Calculated properties

crystal, space group, case, method, result, observed
B2 GaCo, Pm3̄m, -, PW91, density of states within about 0.2 eV of the Fermi level 0.628 states/eV per atom; mean Fermi velocity 2.520 10⁵ m/s, -
SnTiPb₂O₆, P4/mmm, -, DFT (r2SCAN), formation energy -2.07 eV per atom, -
BiSnSbTe₄, -, "free-standing 2D crystal, isotropic in-plane strain of +3%", PW91, hole mass (harmonic mean over directions) 0.457 m_e, -
B2 ruthenium aluminide, Pm3̄m, -, DFT-PBE, volume 13.6 Å³ per atom, volume = 13.39 Å³/atom (diffraction)
ScInTe₃, Cc, -, DFT-PBE, mean distance from the Sc site to its 5 nearest neighbours 2.904 Å, -
Ti₃HfSi₂Ge₂, Pm, -, PET-OMAD-S (machine-learned potential), bulk modulus 137 GPa, -
γ-titanium monohydride, P4₂/mmc, under biaxial strain of +2.4% in the (001) plane, DFT-PBEsol, volume 9.9 Å³ per atom, -
GaAlO3, Cm, -3% biaxial strain in the (001) plane, HSE06@PBE, calculated band gap 5.29 eV, "GaAlO3 (alloy, R-3c): band gap = 6.45 eV (film, XPS energy-loss onset)"
Ba2TiSnO6, Fm-3m, at 2 GPa, DFT-PBEsol, lowest optical phonon at the zone centre (negative if imaginary) 125.9 cm⁻¹, -
selenium monobromide, Aea2, at a pressure of 6 GPa, GW (G0W0@PBE), calculated band gap 0.85 eV, -
GaAl2N3, P3m1, +2% biaxial strain in the (11-20) plane, DFT-PBEsol, lattice constant a 3.164 Å; lattice constant c 7.803 Å; density 4.130 g/cm³; mean distance to the nearest neighbour 1.919 Å; shortest distance from N to its first shell of neighbours 1.913 Å; longest distance from N to its first shell of neighbours 1.985 Å, -
NaLiTaNbO6, R3, -, HSEsol, calculated smallest direct gap 4.660 eV, -